Task: estimate the DFT (r2SCAN) result for orthorhombic gadolinium scandium oxide (GdScO₃) (Pnma) (remark: without LO-TO splitting).
Answer: highest phonon wavenumber at q = 0 (without LO–TO splitting) 664 cm^-1
Measurements on GdScO3 (Pnma) find a highest zone-centre phonon of 669 cm⁻¹ (single crystal, polarized Raman scattering at room temperature).

Task: estimate the r2SCAN+U+rVV10 result for the (100) surface of Ni2Mn3O8 (C2/m).
Answer: surface energy 0.93 J m⁻²